Within r2SCAN, HfZr2 (P-62m, No. 189) is found to have a ΔE_f of 0.01 eV atom⁻¹.
Within PBE, Li2MgAl (Fm-3m, No. 225) is found to have a density ρ of 1.57 g/cm³, an energy above the convex hull of competing phases of 35 meV/atom, a cohesive energy (E_coh) of 2.14 eV atom⁻¹ and a DOS at E_F of 0.32 per eV per atom.
ZrIr2Cu (Pmmn) was studied in r2SCAN, where its atomic volume equals 15.3 Å3/atom.
Rh2VSn (I4/mmm) was studied in PBE, where its density ρ equals 10.12 g/cm³, its energy above the convex hull of competing phases equals 13 meV/atom, its cohesive energy (E_coh) equals 5.41 eV atom⁻¹ and its DOS at E_F equals 1.00 per eV per atom.
TaOs2B (Pnma) was studied in PBE, where its magnetization M equals 0.00 μ_B/atom.
Within PBE, Zr2Pt2InBi (I-42d, No. 122) is found to have a calculated band gap E_g of 0.86 eV.
Tl2MnPdCl6 (C2, No. 5) was studied in r²SCAN+U, where its calculated band gap E_g equals 1.07 eV.
HfO2 (I4/mmm) was studied in PBE, where its atomic volume equals 9.8 Å3/atom. In experiments on HfO2 (P21/c), the volume is 11.53 Å³/atom (diffraction).
Within HSE06, RaAgO2Br (Cmcm) is found to have a calculated band gap E_g of 2.57 eV.
PtBrCl (R-3m, No. 166) was studied in r²SCAN+rVV10, where its lattice energy equals 208.6 kJ/mol.
Within r²SCAN+D4, YOBr (yttrium oxide bromide) (I4/mmm, No. 139) is found to have a magnetization M of 0.00 μ_B/atom.
Within r2SCAN, PtTa2S6 (C2/m, No. 12) is found to have a density ρ of 6.32 g/cm³, an energy above the convex hull of competing phases of 6 meV/atom, a cohesive energy (E_coh) of 5.36 eV atom⁻¹ and a DOS at E_F of 0.11 per eV per atom.
Within r²SCAN+U, K2LiMnF6 (I4/mmm) is found to have a modulus of rigidity (G) of 29.5 GPa and a Young's modulus of 75 GPa.
Within r²SCAN+rVV10, NaPbTiOsO6 (F-43m, No. 216) is found to have a largest site-resolved magnetic moment of 1.09 μ_B, a net magnetization of 0.00 T and a magnitude of the spin polarisation P at the Fermi energy of 0.0 %.
CrV2O6 (P4_2/mnm, No. 136) was studied in r²SCAN+U, where its atomic volume equals 9.8 Å3/atom.
Within r2SCAN, NaCu3HfS4 (P-43m, No. 215) is found to have an atomic volume of 20.9 Å3/atom.
Na4FeO2F3 (C2/m, No. 12) was studied in r²SCAN+U (remark: the magnetic order is undecided), where its magnetization M equals 0.50 μ_B/atom.
MnTiI4 (C2/m, No. 12) was studied in r²SCAN+U+rVV10 (remark: the magnetic order is undecided), where its magnetization M equals 0.00 μ_B/atom.
tetragonal BiOI (P4/nmm) was studied in an optimally tuned hybrid with spin-orbit coupling, where its calculated band gap E_g equals 2.33 eV. Experimentally, it has a band gap of 1.77 eV.
Within r2SCAN, La12Mg3Ni2 (I4/mmm, No. 139) is found to have a largest site-resolved magnetic moment of 0.22 μ_B, a net magnetization of 0.05 T, a magnitude of the spin polarisation P at the Fermi energy of 6 % and a min(E_non-FM) − E_FM of 22 meV per magnetic atom.
Within PBE, TmMg3 (C2/m, No. 12) is found to have a ΔE_f of -0.04 eV atom⁻¹.
Within r²SCAN+rVV10, TlRuBrF5 (P2_1/m, No. 11) is found to have a density ρ of 5.87 g/cm³, an energy above the convex hull of competing phases of 22 meV/atom and a cohesive energy (E_coh) of 3.67 eV atom⁻¹.
Within r2SCAN, LiCaBi (Pnma, No. 62) is found to have a calculated band gap E_g of 0.93 eV.
Within r²SCAN+rVV10, CsZnAsO4 (Pna2_1, No. 33) is found to have an atomic volume of 17.8 Å3/atom.